| Formula | Symmetry | Case | Functional | Remark | Result | observed |
|---|---|---|---|---|---|---|
| NaFeGa₄O₈ | Pm | - | r2SCAN+U | - | volume 10.6 Å³/atom | - |
| C₁₃Sb₂H₂Br₆ | P-1 | - | r2SCAN+rVV10 | - | density 3.65 g/cm³; energy above competing phases 42 meV/atom; cohesive energy 5.41 eV/atom | - |
| MnFe₆In₃GaTiO₁₈ | Pc | - | r2SCAN+U | - | bulk modulus 188 GPa | - |
| NiAlTaO6 | P-31c | - | r2SCAN+U | - | volume 9.5 Å³/atom | - |
| BeGeW₂Te₆ | P312 | - | r2SCAN+rVV10 | - | formation energy -0.12 eV/atom | - |
| CoPtIn | Cmcm | - | r2SCAN | - | density 12.24 g/cm³; energy above competing phases 186 meV/atom; cohesive energy 4.50 eV/atom; states at Fermi level 0.48 per eV per atom | - |
| MnSi₂ | Cmcm | - | r2SCAN | - | largest atomic moment 1.66 μB; magnetisation 0.00 T; size of the spin polarisation at Fermi level 0.00 %; lead of parallel spins over the best other order -34.9 meV per magnetic atom | - |
| SiTeSe | P-1 | - | r2SCAN+rVV10 | - | calculated band gap 1.73 eV | - |
| LiCo(CO₃)₂ | R-3 | - | r2SCAN+U | - | density 3.62 g/cm³ | - |
| Ca₂Y₂O₅ | Pbam | - | r2SCAN | - | energy above competing phases 70 meV/atom; cohesive energy 6.47 eV/atom | - |
| Ru₂Ag₃As₅ | C2/m | - | r2SCAN+rVV10 | - | formation energy -0.12 eV/atom | - |
| Ti₂MoAs₅ | C2/m | - | r2SCAN+rVV10 | - | density 6.60 g/cm³; energy above competing phases 121 meV/atom; cohesive energy 4.44 eV/atom; states at Fermi level 0.37 per eV per atom | - |
| BaMo₂(P₂O₇)₂ | C2/c | - | r2SCAN+U | - | shear modulus 43 GPa; Young's modulus 105 GPa | - |
| Ti₂MoTe₄ | C2/m | - | r2SCAN | - | bulk modulus 57 GPa | - |
| CaPtW₃O₁₂ | R-3 | - | HSE06 | - | calculated band gap 3.76 eV | - |
| TeO₂ | Pnma | - | HSE06 | - | calculated band gap 4.26 eV | TeO2 (P41212): band gap 3.58 eV (powder, 295 K, diffuse reflectance) |
| Bi₂Cu₂Se₅ | R-3m | - | r2SCAN+rVV10 | - | volume 24.8 Å³/atom | - |
| CoRh₂Se₄ | Fd-3m | - | r2SCAN | - | largest atomic moment 2.12 μB; magnetisation 0.00 T; lead of parallel spins over the best other order -131 meV per magnetic atom | - |
| ScIrO4 | P21/c | - | r2SCAN | not an altermagnet | spin polarisation of a current along its best direction 0.00 %; largest altermagnetic splitting 0.00 eV; mean altermagnetic splitting 0.000 eV | - |
| Th₂TaOs₅O₂ | I4/mmm | - | r2SCAN | - | net magnetic moment 0.00 μB/atom | - |
| Pd₂HfTaSe₆ | C2/m | - | r2SCAN+rVV10 | - | density 7.61 g/cm³; energy above competing phases 51 meV/atom; cohesive energy 4.89 eV/atom; states at Fermi level 0.11 per eV per atom | - |
| CaAgCoF₆ | P2₁2₁2₁ | - | r2SCAN+U | - | calculated least direct gap 0.88 eV | - |
| K3CuSb2 | P21 | no spin | r2SCAN | - | formation energy -0.43 eV/atom | - |
| Cr₈GaGe₃C₄ | P-6m2 | - | r2SCAN | - | shear modulus 84 GPa; Young's modulus 213 GPa | - |
| PtGe₃ | C2/m | - | r2SCAN | - | formation energy -0.21 eV/atom | - |
| Fe₈AsS₇ | P4mm | - | r2SCAN | - | largest atomic moment 2.94 μB; magnetisation 0.00 T; size of the spin polarisation at Fermi level 0.00 % | - |
| BaSc₂ZrO₆ | C2/m | - | HSE06 | - | calculated band gap 5.60 eV | - |
| chair graphane (CH) | - | - | r2SCAN | - | calculated band gap 3.62 eV | - |
| Y₂ZnNiSe₅ | P-3m1 | - | r2SCAN+rVV10 | - | volume 24.1 Å³/atom | - |
| NaBaAlWO₆ (011) | P1 | - | r2SCAN | - | surface energy 0.67 J/m2 | - |
| V₂Mn₃Ge | Cmmm | - | r2SCAN | - | net magnetic moment 0.83 μB/atom | - |
| Zn₄InP₅ | Pnma | - | r2SCAN+rVV10 | - | net magnetic moment 0.00 μB/atom | - |